First-principles data

| Crystal | Symmetry | Case | Functional | Remark | Result | expt. |
|---|---|---|---|---|---|---|
| hexagonal ScTaInC | P6̄m2, hexagonal | - | PBE | - | density of states within about 0.4 eV of the Fermi energy 0.366 states/eV per atom | - |
| monoclinic VSnS₂Se₂ | Pm, monoclinic | nanosheet, 2 layers | LDA | - | density of states within about 0.2 eV of the Fermi energy 0.506 states/eV per atom | - |
| HfZrO4 | I-4m2 | F substituting for O (next to 1 Hf and 2 Zr), 5% F | PBE | - | calculated largest energy gap near the Fermi level 4.087 eV; calculated energy gap between occupied and unoccupied states 0.000 eV | - |
| InSbTe₃ | - | neutral Te monovacancy (VTe) (next to 3 In and 3 Sb) in a sheet, 20-atom cell | PBEsol | - | vertical distance between the top and bottom atoms 7.228 Å; mean outward displacement of first-shell atoms from the defect site 0.010 Å; largest host-atom relaxation distance 0.374 Å | - |
| wurtzite zinc oxide | P6₃mc, hexagonal | (101̄0) facet, 11.2 Å film | HSE06@PBE | - | ionization potential (IP) 7.34 eV | ionisation energy = 7.82 eV ((10-10) face) |
| trigonal H₂Cd₂O₂BrCl | P3m1, trigonal | (112̄0) facet, 7.4 Å film | r²SCAN | - | conduction band minimum below the vacuum level 3.94 eV | - |
| galena (lead sulfide) | Fm3̄m, cubic | (1 1 0) facet, 4.2 Å film | WC | - | calculated bandgap energy 1.74 eV | bulk PbS (Fm-3m): band gap = 0.41 eV (powder, diffuse reflectance) |
| Hf2PtNiGe2 | R3m | - | PBE | doubtful: it includes the strain energy of another functional's geometry | E_form -0.83 eV/atom | - |